Simulation summary

Task: estimate the WC result for MnSe$_{2}$O$_{6}$ (P2$_{1}$/c).
Answer: theoretical largest energy gap near the Fermi level 1.283 eV and theoretical ε(lowest unoccupied) − ε(highest occupied) 1.283 eV

Q: What does LDA give for B$_{4}$N$_{3}$P (Cm)?
A: The theoretical largest energy gap near the Fermi level is 0.734 eV and the theoretical ε(lowest unoccupied) − ε(highest occupied) is 0.734 eV.

Task: estimate the HSE06 result for a chlorine-on-selenium substitution (Cl$_{\mathrm{Se}}$) in germanium diselenide (I-42d) (1 out of 16).
Answer: theoretical largest energy gap near the Fermi level 1.192 eV, theoretical ε(lowest unoccupied) − ε(highest occupied) 0.682 eV, cell spin magnetic moment 1 μ_B and largest atomic spin magnetic moment 0.130 μ_B
Experimentally, undoped GeSe2 (amorphous) has an optical gap of 2.1 eV (298 K).

Task: estimate the HSE06@PBE result for a free-standing 2D crystal of BiSb$_{3}$Te$_{6}$.
Answer: theoretical largest energy gap near the Fermi level 1.080 eV and theoretical ε(lowest unoccupied) − ε(highest occupied) 1.080 eV

Q: What does r2SCAN give for gallium antimonide?
A: The theoretical largest energy gap near the Fermi level is 0.379 eV and the theoretical ε(lowest unoccupied) − ε(highest occupied) is 0.379 eV.
In the lab, it shows a band gap of 0.72 eV (sphalerite, at Γ).

Task: estimate the LDA result for O3-type sodium chromium disulfide.
Answer: theoretical largest energy gap near the Fermi level 0.958 eV and theoretical ε(lowest unoccupied) − ε(highest occupied) 0.958 eV

Task: estimate the r2SCAN+rVV10 result for B$_{2}$PN (P-4m2).
Answer: theoretical largest energy gap near the Fermi level 0.670 eV and theoretical ε(lowest unoccupied) − ε(highest occupied) 0.670 eV

Task: estimate the HSE06@PBE result for a neutral native nitrogen interstitial (N$_{\mathrm{i}}$) in willemite-II silicon nitride (28-atom simulation cell).
Answer: theoretical largest energy gap near the Fermi level 2.153 eV, theoretical ε(lowest unoccupied) − ε(highest occupied) 1.475 eV, cell spin magnetic moment 1 μ_B and largest atomic spin magnetic moment 0.182 μ_B
Experimentally, undoped Si3N4 (amorphous) has a band gap of 5.0 eV (stoichiometric).

Q: What does PW91 give for a nitrogen-on-oxygen substitution (N$_{\mathrm{O}}$) (site 4 of 4) in BST50 (Amm2) (x_N = 16.7%)?
A: The theoretical largest energy gap near the Fermi level is 0.844 eV and the theoretical ε(lowest unoccupied) − ε(highest occupied) is 0.000 eV.
When Ba0.5Sr0.5TiO3 (alloy, Pm-3m) is measured, the optical gap is 3.96 eV (film).

Q: What does LDA give for a tin-on-aluminum substitution (Sn$_{\mathrm{Al}}$) (site 3 of 3) in Mg$_{2}$GaAl$_{3}$O$_{8}$ (P1) (1 out of 6)?
A: The theoretical largest energy gap near the Fermi level is 1.926 eV and the theoretical ε(lowest unoccupied) − ε(highest occupied) is 0.000 eV.

Q: What does HSE06 give for a neutral oxygen vacancy defect (Vac$_{\mathrm{O}}$) (next to 1 P) in Sc$_{2}$AsPO$_{8}$ (I-4m2) (48-atom simulation cell)?
A: The theoretical largest energy gap near the Fermi level is 4.114 eV and the theoretical ε(lowest unoccupied) − ε(highest occupied) is 4.114 eV.

Task: estimate the HSEsol result for TaNbO$_{5}$ (Immm).
Answer: theoretical largest energy gap near the Fermi level 3.118 eV and theoretical ε(lowest unoccupied) − ε(highest occupied) 3.118 eV

Q: What does PBEsol give for a silicon-on-aluminum substitution (Si$_{\mathrm{Al}}$) (4-fold site) in theta-aluminium oxide (C2/m) (x_Si = 8.33%)?
A: The theoretical largest energy gap near the Fermi level is 4.083 eV and the theoretical ε(lowest unoccupied) − ε(highest occupied) is 0.000 eV.
As measured, undoped Al2O3 (θ, C2/m) has a band gap of 7.4 eV.

Task: estimate the PBE+D3(BJ) result for a neutral sulfur vacancy defect (Vac$_{\mathrm{S}}$) (site 3 of 3) in Cd$_{6}$S$_{3}$SeTe$_{2}$ (P3m1) (36-atom simulation cell).
Answer: theoretical largest energy gap near the Fermi level 0.407 eV and theoretical ε(lowest unoccupied) − ε(highest occupied) 0.407 eV

Task: estimate the HSE06@PBE result for neutral indium on the gallium site (In$_{\mathrm{Ga}}$) (site 2 of 3) in ordered In$_{0.5}$Ga$_{1.5}$O$_{3}$ (R3) (40-atom simulation cell).
Answer: theoretical largest energy gap near the Fermi level 3.790 eV and theoretical ε(lowest unoccupied) − ε(highest occupied) 3.790 eV
As measured, In0.5Ga1.5O3 (alloy) has a band gap of 4.55 eV (film).

Q: What does HSE06@PBE give for neutral sulfur on the selenium site (S$_{\mathrm{Se}}$) (site 5 of 7) in W$_{2}$Mo$_{2}$SSe$_{7}$ (Cm) (24-atom simulation cell)?
A: The theoretical largest energy gap near the Fermi level is 1.262 eV and the theoretical ε(lowest unoccupied) − ε(highest occupied) is 1.262 eV.

Task: estimate the PBEsol result for an arsenic-on-germanium substitution (As$_{\mathrm{Ge}}$) in ordered Ge$_{0.125}$Si$_{0.875}$ (Amm2) (1 out of 4).
Answer: theoretical largest energy gap near the Fermi level 0.259 eV and theoretical ε(lowest unoccupied) − ε(highest occupied) 0.000 eV

Q: What does LAK give for Al4AsSb3 (I-42m)?
A: The theoretical largest energy gap near the Fermi level is 1.654 eV and the theoretical ε(lowest unoccupied) − ε(highest occupied) is 1.654 eV.

Q: What does LDA give for a neutral selenium vacancy defect (Vac$_{\mathrm{Se}}$) (site 2 of 4) in W$_{3}$MoS$_{4}$Se$_{4}$ (P3m1) (36-atom simulation cell)?
A: The theoretical largest energy gap near the Fermi level is 0.273 eV and the theoretical ε(lowest unoccupied) − ε(highest occupied) is 0.270 eV.

Task: estimate the PBEsol result for Hf2SnSiO8 (I-4m2).
Answer: theoretical largest energy gap near the Fermi level 3.301 eV and theoretical ε(lowest unoccupied) − ε(highest occupied) 3.301 eV

Task: estimate the PBE result for aluminium hydride (Fd-3m).
Answer: theoretical largest energy gap near the Fermi level 3.082 eV and theoretical ε(lowest unoccupied) − ε(highest occupied) 3.082 eV
In experiments on AlH3 (R-3c), the optical gap is 3.72 eV (powder, UV-vis diffuse reflectance absorption edge).

Q: What does PBE+D3(BJ) give for BiSb3Se3Te3 (Cm)?
A: The theoretical largest energy gap near the Fermi level is 0.232 eV and the theoretical ε(lowest unoccupied) − ε(highest occupied) is 0.232 eV.

Task: estimate the RPBE result for a magnesium-on-sodium substitution (Mg$_{\mathrm{Na}}$) in NaLuO$_{2}$ (I4$_{1}$/amd) (1 out of 8).
Answer: theoretical largest energy gap near the Fermi level 3.969 eV and theoretical ε(lowest unoccupied) − ε(highest occupied) 0.000 eV

Q: What does r2SCAN give for K$_{4}$Na$_{4}$AsPCl$_{2}$ (Pm)?
A: The theoretical largest energy gap near the Fermi level is 0.337 eV and the theoretical ε(lowest unoccupied) − ε(highest occupied) is 0.337 eV.

Q: What does LDA give for Ga4AlP5 (Imm2)?
A: The theoretical largest energy gap near the Fermi level is 1.540 eV and the theoretical ε(lowest unoccupied) − ε(highest occupied) is 1.540 eV.

Q: What does optB88-vdW give for Li$_{2}$HfMoO$_{6}$ (R3)?
A: The theoretical largest energy gap near the Fermi level is 2.465 eV and the theoretical ε(lowest unoccupied) − ε(highest occupied) is 2.465 eV.

Task: estimate the revPBE result for a free-standing 2D crystal of ordered Hf$_{0.4}$Zr$_{0.6}$S$_{2}$.
Answer: theoretical largest energy gap near the Fermi level 1.254 eV and theoretical ε(lowest unoccupied) − ε(highest occupied) 1.254 eV

Task: estimate the HSE06 result for neutral gallium on the aluminum site (Ga$_{\mathrm{Al}}$) (site 3 of 5) in GaAl$_{5}$N$_{6}$ (Cm) (36-atom simulation cell).
Answer: theoretical largest energy gap near the Fermi level 4.777 eV and theoretical ε(lowest unoccupied) − ε(highest occupied) 4.777 eV

Q: What does LDA give for ordered Mg$_{0.5}$Zn$_{0.5}$O (R-3m) (biaxial ε$_{∥}$ = +2.4% in (0001) ∥ {111}_cubic)?
A: The theoretical largest energy gap near the Fermi level is 2.432 eV and the theoretical ε(lowest unoccupied) − ε(highest occupied) is 2.432 eV.
When Mg0.5Zn0.5O (alloy) is measured, the band gap is 4.5 eV (film, metastable solid solution).

Q: What does LDA give for CaAs2O6 (P-31m)?
A: The theoretical largest energy gap near the Fermi level is 3.666 eV and the theoretical ε(lowest unoccupied) − ε(highest occupied) is 3.666 eV.

Q: What does HSEsol give for a sheet of WSeTe?
A: The theoretical largest energy gap near the Fermi level is 2.011 eV and the theoretical ε(lowest unoccupied) − ε(highest occupied) is 2.011 eV.

Task: estimate the WC result for ordered Ga$_{0.5}$Al$_{0.5}$N (P3m1).
Answer: theoretical largest energy gap near the Fermi level 2.643 eV and theoretical ε(lowest unoccupied) − ε(highest occupied) 2.643 eV